Formula & Space group & System & Theory & Result & measured \\
\hline
Ge1 O8 Si2 Sn1 & P321 & P321 ordered phase, 100% dissimilar pairs & DFT (PBEsol) & mean electron effective mass 0.58 m_e & - \\
Ti4C3N & Pm-3m & - & DFT (r2SCAN) & density of states within about 0.2 eV of the Fermi level 0.207 states/eV per atom & - \\
Ga4 Mn3 Ni9 & P4/mmm & ε$_{biax}$ = +0.8% in the (001) plane & DFT (PBE) & lattice constant a 5.414 Å; lattice constant c 6.607 Å; density 8.334 g/cm³; mean distance to the nearest neighbour 2.516 Å; shortest distance from Ga to its first shell of neighbours 2.515 Å; longest distance from Ga to its first shell of neighbours 2.707 Å & - \\
C1 O6 Si2 & C222 & - & DFT (PBEsol) & lowest optical phonon at the zone centre (negative if imaginary) -145.5 cm⁻¹; mean electronic relative permittivity 2.588; long-wavelength refractive index (mean over directions) 1.609 & - \\
Ge1 Ni4 Si3 & R3 & ε$_{biax}$ = +1% in the (0001) plane & PW91 & density of states within about 0.2 eV of the Fermi level 0.361 states/eV per atom & - \\
Hf1 N3 Nb2 & C2/m & - & DFT (PBEsol) & density of states within about 0.4 eV of the Fermi level 0.377 states/eV per atom & - \\
C1 W1 & P6$_3$mc & - & PW91 & density of states within about 0.2 eV of the Fermi level 0.252 states/eV per atom; mean Fermi velocity 3.360 10⁵ m/s & - \\
SrP2 & I4/mmm & - & DFT (r2SCAN) & lowest optical phonon at the zone centre (negative if imaginary) 144.8 cm⁻¹ & - \\
Cl8 Hf1 Zr1 & P2 & ε$_{biax}$ = +1% in the (001) plane & PBE+D3(BJ) & volume 28 Å³/atom & - \\
SnGeSSe & - & sheet, +2% uniaxial strain along a shortest lattice vector & PW91 & electron affinity 3.7 eV & - \\
diamond-cubic Ge & Fd$\bar{3}$m & - & GFN1-xTB (tight binding) & volume 24 Å³/atom & volume = 22.63 Å³/atom (diffraction) \\
Ir2 Ti3 W3 & Pmm2 & ε$_{biax}$ = +1.2% in the (001) plane & DFT (r2SCAN) & volume 16 Å³/atom & - \\